Simulation summary

Task: estimate the DFT (PBEsol) result for cubic AlPt$_2$Sc in Fm$\bar{3}$m, cubic.
Answer: average volume per atom 16 Å^3/atom

Q: What does r2SCAN meta-GGA give for tetragonal NpThCN in P4/nmm, tetragonal?
A: The average volume per atom is 17 Å^3/atom.

Q: What does DFT (PBE) give for hexagonal SnCs$_3$Te in P6$_3$/mmc, hexagonal?
A: The average volume per atom is 73 Å^3/atom.

Task: estimate the vdW-DF3-opt2 result for rhombohedral Ir$_2$AuAgO$_4$ in R$\bar{3}$m, rhombohedral.
Answer: average volume per atom 13 Å^3/atom

Task: estimate the r2SCAN+rVV10 result for matlockite-type BaIF.
Answer: average volume per atom 28 Å^3/atom
Experiment gives it a volume of 28.74 Å³/atom (diffraction).

Q: What does DFT (PBE) give for MnNiP in P-62m?
A: The average volume per atom is 12 Å^3/atom.

Task: estimate the HSE06 hybrid DFT result for monoclinic CaBiO$_4$N in Cm, monoclinic.
Answer: average volume per atom 15 Å^3/atom

Task: estimate the r2SCAN+rVV10 result for tetragonal PdK$_2$Rb$_2$H$_4$ in I4/mmm, tetragonal.
Answer: average volume per atom 23 Å^3/atom

Task: estimate the r2SCAN meta-GGA result for GdCu2In in Fm-3m.
Answer: average volume per atom 18 Å^3/atom
When it is measured, the volume is 18.32 Å³/atom (diffraction).

Q: What does r2SCAN+rVV10 give for orthorhombic Fe$_4$NiS$_4$ in Cmcm, orthorhombic?
A: The average volume per atom is 17 Å^3/atom.

Task: estimate the r2SCAN meta-GGA result for tetragonal Zn$_2$Ir$_2$Ca in P4/nmm, tetragonal.
Answer: average volume per atom 18 Å^3/atom

Q: What does r2SCAN+D4 give for monoclinic AsCl$_2$F in P2$_1$/m, monoclinic?
A: The average volume per atom is 26 Å^3/atom.